Simulation summary

Ru (space group Fm-3m) / DFT-PBEsol / volume per atom: 13.5 Å^3/atom [lab value: Ru (P63/mmc): volume 13.57 Å³/atom (diffraction)]
Ga3InTeSe3 (space group P3m1), under 3 GPa pressure / PBE+D3(BJ) / volume per atom: 24.8 Å^3/atom
rhombohedral SbI3 (space group R-3) / PBE+D3(BJ) / volume per atom: 40.4 Å^3/atom [lab value: volume 42.20 Å³/atom (diffraction)]
VTaO5 (space group I4mm) / SevenNet-0 (machine-learned potential) / volume per atom: 17.6 Å^3/atom [lab value: VTaO5 (Pnma): volume 16.19 Å³/atom (diffraction)]
GaScO3 (space group P3m1) / WC / volume per atom: 10.8 Å^3/atom
AuNaO (space group Cmme) / DFT-r2SCAN / volume per atom: 18.5 Å^3/atom
CrAlCsO4 (space group Imm2) / PBE+U / volume per atom: 18.5 Å^3/atom
VNb7 (space group P2/m) / GFN1-xTB (tight binding) / volume per atom: 17.6 Å^3/atom
Ni5PtMn2 (space group P4/mmm) / PET-OMat-S (machine-learned potential) / volume per atom: 11.9 Å^3/atom
BiLiO3 (space group R3c) / DFT-PBEsol / volume per atom: 11.6 Å^3/atom
bcc Ca / DFT-PBEsol / volume per atom: 40.4 Å^3/atom [lab value: Ca (Fm-3m): volume 43.34 Å³/atom (diffraction)]
TiSi2O6 (space group C2) / vdW-DF-C09 / volume per atom: 12.9 Å^3/atom
ZnCdH2F2 (space group Cmmm), under 15 GPa pressure / SevenNet-0 (machine-learned potential) / volume per atom: 9.1 Å^3/atom
Al3NAs2 (space group P3m1) / DFT-PBE / volume per atom: 18.9 Å^3/atom
Ti2PbCaO5Se (space group Amm2) / SevenNet-l3i5 (machine-learned potential) / volume per atom: 16.1 Å^3/atom
Co2FeMn (space group Imm2), (001) biaxial strain, ε = +2.4% / MEAM (force field) / volume per atom: 11.8 Å^3/atom
wurtzite CdS (space group P6_3mc) / DFT-PBEsol / volume per atom: 24.6 Å^3/atom [lab value: volume 25.12 Å³/atom (diffraction)]
CoAgCu (space group P3m1) / MACE-MPA-0 (machine-learned potential) / volume per atom: 13.8 Å^3/atom
CuSb4AlTe8 (space group C2/m) / DFT (LDA) / volume per atom: 28.0 Å^3/atom
CsBi2 (space group Fd-3m) / PBE+D3 / volume per atom: 39.3 Å^3/atom
Cu3AuMg2 (space group R-3m), (0001) biaxial strain, ε = +0.75% / DFT-PBE / volume per atom: 15.9 Å^3/atom
Cu2AgGe (space group F-43m), under 6 GPa pressure / PET-OMat-S (machine-learned potential) / volume per atom: 14.0 Å^3/atom
B1 NbC, (001) biaxial strain, ε = -0.8% / PET-OMat-S (machine-learned potential) / volume per atom: 11.3 Å^3/atom [lab value: unstrained NbC (Fm-3m): volume 11.16 Å³/atom (diffraction)]
Nb2CP (space group P6_3/mmc) / DFT-PBEsol / volume per atom: 13.3 Å^3/atom